DFT results

HgZnSe2 in P3m1, trigonal by Stillinger-Weber (force field) => elastic constant C44 17.94 GPa
gamma-TaNO, (001) in-plane biaxial strain of +1.6%, no out-of-plane cell relaxation by rSCAN => calculated band gap 2.56 eV [observed: unstrained TaNO (C2/m): optical gap 2.15 eV (roughly, at an unstated temperature)]
MoCrS4 in P-6m2, +2.4% biaxial strain in the (0001) plane by DFT (LDA) => calculated band gap 0.00 eV
ScVAs2 in R-3m, rhombohedral by DFT-PBEsol => volume 17.7 Å³ per atom
La2BiTiO6 in Fm-3m, cubic by DFT-r2SCAN => density of states within about 0.2 eV of the Fermi level 0.697 states/eV per atom
SnSi5C6 in P3m1, trigonal by GFN1-xTB (tight binding) => elastic constant C13 82.64 GPa, elastic constant C33 424.8 GPa, elastic constant C44 96.80 GPa, Poisson's ratio (Hill average) 0.244, Vickers hardness (empirical estimate) 18.76 GPa, longitudinal speed of sound in a polycrystal 9.628 km/s
LiGaS2 in R3m by DFT-PBE => lowest optical phonon at the zone centre (negative if imaginary) 72.95 cm⁻¹
1T-TiS2, +1% biaxial strain parallel to (0001) by DFT (LDA) => lowest optical phonon at the zone centre (negative if imaginary) 179.7 cm⁻¹
GeSi2O6 in C2, -2% biaxial strain in the (001) plane by DFT-PBE => longest distance from Ge to its first shell of neighbours 1.754 Å, strain normal to the (001) plane 0.747 %
Mn2CuSi2 in Pmma, orthorhombic by DFT-PBE => lattice constant a 4.926 Å, lattice constant b 3.937 Å, lattice constant c 6.566 Å
Sc3InAl2N6 in C2, monoclinic by DFT-HSE06 => calculated smallest direct gap 2.900 eV
LaYTi2O6 in P4/mmm, tetragonal by r²SCAN+rVV10 (remark: doubtful: it includes the strain energy of another functional's geometry) => energy of formation -3.44 eV per atom
VSe2, sheet by DFT-r2SCAN (remark: doubtful) => density of states within about 0.2 eV of the Fermi level 0.380 states/eV per atom, spin polarisation near the Fermi level 12.63 %, largest spin moment on one atom 1.037 μB
Al2PAs in P3m1, +2.4% biaxial strain in the (0001) plane by PET-MAD-S 1.6 (machine-learned potential) => energy relative to the unstrained cell 13.23 meV/atom, mean in-plane stress, positive in tension 3.923 GPa
Cu2PbZrSe4 in Pm by DFT-PBEsol => density 6.975 g/cm³, mean distance to the nearest neighbour 2.485 Å, lattice constant a 6.259 Å, lattice constant b 3.942 Å, lattice constant c 7.158 Å, β of the conventional cell 91.97 °
marcasite-type FeSe2 in Pnnm, orthorhombic by DFT-PBEsol (remark: doubtful) => volume 15.9 Å³ per atom [observed: volume 16.61 Å³/atom (diffraction)]
Li4NH in I41/a, tetragonal, +2% biaxial strain parallel to (100) by MACE-MPA-0 (machine-learned potential) => volume 9.9 Å³ per atom [observed: unstrained Li4NH (I41/a): volume 9.79 Å³/atom (293 K, diffraction)]
SrZrO3 in Amm2 by CHGNet 0.3.0 (machine-learned potential) => lowest optical phonon at the zone centre (negative if imaginary) -90.65 cm⁻¹
B4SbAs3 in P-43m, cubic by DFT-PBEsol => density 5.514 g/cm³, mean distance to the nearest neighbour 2.107 Å, lattice constant a 4.896 Å, mean distance from the B site to its 4 nearest neighbours 2.121 Å
MgHgIn4S8 in F-43m, cubic by DFT-HSE06 => calculated smallest direct gap 2.079 eV
Co8Si3Ge in Pm, monoclinic, NM calculation by DFT-PBEsol => volume 10.4 Å³ per atom
wurtzite ZnS in P63mc by DFT-PBEsol => static permittivity 8.9 [observed: ZnS (cubic, F-43m): static permittivity 8.2 (single crystal, free (constant stress))]
face-centered cubic Cu by DFT-r2SCAN => transverse speed of sound in a polycrystal 2.498 km/s, elastic Debye temperature 370.7 K [observed: transverse speed of sound 2.27 km/s (approximate), Debye temperature 315 K (fcc)]
Ti2CuAl in P4/mmm, tetragonal by PET-OMat-S (machine-learned potential) => volume 15.2 Å³ per atom
GeBi2Te4 in R-3m, rhombohedral, under 8 GPa by GFN1-xTB (tight binding) => lowest optical phonon at the zone centre (negative if imaginary) -140.8 cm⁻¹
HfNi2Si2 in I4/mmm, tetragonal, +1.2% biaxial strain parallel to (001) by DFT-PBE => strain normal to the (001) plane -1.268 %
HfZr2NbO8 in Pmm2, orthorhombic, +1.2% biaxial strain parallel to (001) by PET-OMat-S (machine-learned potential) => volume 11.5 Å³ per atom
PtNi3Al4 in Pm, monoclinic, uniaxial strain ∥ [010]: +2% by DFT-PBEsol => lattice constant a 5.042 Å, lattice constant b 4.002 Å, lattice constant c 5.288 Å, density 7.774 g/cm³, mean distance to the nearest neighbour 2.434 Å, shortest distance from Al to its first shell of neighbours 2.400 Å
MgZnO2 in I41/amd, tetragonal, uniaxial strain ∥ [100]: +0.5% by HSE06@PBE => calculated band gap 3.78 eV [observed: Mg0.5Zn0.5O (alloy): band gap 4.5 eV (film)]
alpha-Si3N4 in P31c, trigonal, -0.5% biaxial strain parallel to (0001) by GFN1-xTB (tight binding) => mean electron mass 0.91 electron masses [observed: Si3N4 (amorphous): electron mass 0.5 m_e (film, approximate value)]
mixed-valence perovskite CsAuI3 by revPBE => calculated band gap 0.71 eV [observed: band gap 1.31 eV (mixed-valence double perovskite, direct)]
FeIr3 in Pm-3m, cubic by WC (remark: not the ground state) => density of states within about 0.2 eV of the Fermi level 1.397 states/eV per atom, spin polarisation near the Fermi level 30.27 %, largest spin moment on one atom 2.614 μB